DFT results

Q: What does r²SCAN give for CuInSiS4 [#82]?
A: The volume is 21.8 Å³/atom.

Task: estimate the r²SCAN result for Be2GeSiP4 [#82].
Answer: volume 17.1 Å³/atom

Q: What does r2SCAN+rVV10 give for Ba2GeS4 [#62]?
A: The volume is 26.9 Å³/atom.
Experimentally, it has a volume of 26.92 Å³/atom (diffraction).

Task: estimate the r²SCAN result for 2H delafossite AgAlO2.
Answer: volume 11.0 Å³/atom
When it is measured, the volume is 11.09 Å³/atom (diffraction).

Q: What does r2SCAN+U give for AlVO3 [#148]?
A: The volume is 9.3 Å³/atom.

Task: estimate the r²SCAN result for MgCl6 [#2].
Answer: volume 25.7 Å³/atom

Task: estimate the r2SCAN+rVV10 result for Ba3P2Se8 [#14].
Answer: volume 29.2 Å³/atom

Q: What does r²SCAN give for Be2Ge2As3P [#5]?
A: The volume is 19.2 Å³/atom.